First-principles data

tetragonal ordered In0.75Ga0.25Te [I422], at 0.5 GPa; PET-OMat-S (machine-learned potential); mean atomic volume 31.8 Å³ per atom
orthorhombic CdB2CSn [Ima2], at 9 GPa; MACE-MPA-0 (machine-learned potential); mean atomic volume 14.7 Å³ per atom
tetragonal Fe5Co2Pt2Pd [P4/mmm]; PET-OMat-S (machine-learned potential); mean atomic volume 13.0 Å³ per atom
trigonal ordered Cd0.5Zn0.5O [P3m1]; SevenNet-0 (machine-learned potential); mean atomic volume 14.6 Å³ per atom
tetragonal ZrSiO4 [P-4m2], at 5 GPa; PET-OMat-S (machine-learned potential); mean atomic volume 10.1 Å³ per atom [measured: ZrSiO4 (I41/amd) at ambient pressure: volume 10.90 Å³/atom (diffraction)]
rhombohedral Mo3Fe3In2 [R-3m]; DFT (PBEsol); mean atomic volume 14.5 Å³ per atom
AlCl3 [C2/m], +2.4% biaxial strain in the (001) plane; PBE+D3(BJ); mean atomic volume 23.4 Å³ per atom [measured: unstrained AlCl3 (C2/m): volume 22.09 Å³/atom (diffraction)]
Hg4ZnSe5 [R3m], +1% biaxial strain in the (0001) plane; LAK; mean atomic volume 30.2 Å³ per atom
orthorhombic CuGaSeTe [I212121], +3% biaxial strain in the (001) plane; revPBE; mean atomic volume 27.3 Å³ per atom
orthorhombic In3GaTe3Se [Immm], +0.8% uniaxial strain along [100]; DFT (r2SCAN); mean atomic volume 28.1 Å³ per atom
A15 Nb3Ge [Pm-3n], -1% biaxial strain in the (110) plane; DFT (r2SCAN); mean atomic volume 16.9 Å³ per atom [measured: unstrained Nb3Ge (Pm-3n): volume 17.25 Å³/atom (diffraction)]
trigonal Al6PAs5 [P3m1]; GFN1-xTB (tight binding); mean atomic volume 21.6 Å³ per atom
trigonal Co2Pd [P-3m1], -2% biaxial strain in the (0001) plane; DFT (PBEsol); mean atomic volume 11.7 Å³ per atom
cubic K3Bi, -1% uniaxial strain along [110]; DFT (r2SCAN); mean atomic volume 39.7 Å³ per atom [measured: unstrained K3Bi (P63/mmc): volume 45.17 Å³/atom (diffraction)]
tetragonal BaSnO2S [P4/mmm]; MACE-MPA-0 (machine-learned potential); mean atomic volume 18.6 Å³ per atom
orthorhombic Pt3Pd5 [Cmm2], +2% biaxial strain in the (001) plane; MACE-MPA-0 (machine-learned potential); mean atomic volume 15.8 Å³ per atom
BaSrZr2O6 [P4/mmm], +2.4% biaxial strain in the (001) plane; PET-OMAD-S (machine-learned potential); mean atomic volume 14.9 Å³ per atom
orthorhombic SnTe [Cmcm]; rev-vdW-DF2; mean atomic volume 31.8 Å³ per atom [measured: SnTe (Fm-3m): volume 31.11 Å³/atom (diffraction)]
anatase TiO2 [I41/amd], +1.2% uniaxial strain along [001]; rev-vdW-DF2; mean atomic volume 11.6 Å³ per atom [measured: unstrained TiO2 (I41/amd): volume 11.36 Å³/atom (diffraction)]
Hf3Zr2N5 [R-3m], +3% uniaxial strain along [010]; PET-OMat-S (machine-learned potential); mean atomic volume 12.0 Å³ per atom
orthorhombic PtSn4 [Ccce]; DFT (r2SCAN); mean atomic volume 23.8 Å³ per atom [measured: volume 23.39 Å³/atom (diffraction)]
rhombohedral ordered CdS0.5Se0.5 [R3m], +1% biaxial strain in the (0001) plane; PBE+D3(BJ); mean atomic volume 27.2 Å³ per atom
tetragonal CdGa2GeN4 [I-4], -0.75% biaxial strain in the (001) plane; SevenNet-l3i5 (machine-learned potential); mean atomic volume 12.6 Å³ per atom
trigonal Cd4SSeTe2 [P3m1], -1.5% biaxial strain in the (0001) plane; DFT (PBE); mean atomic volume 31.1 Å³ per atom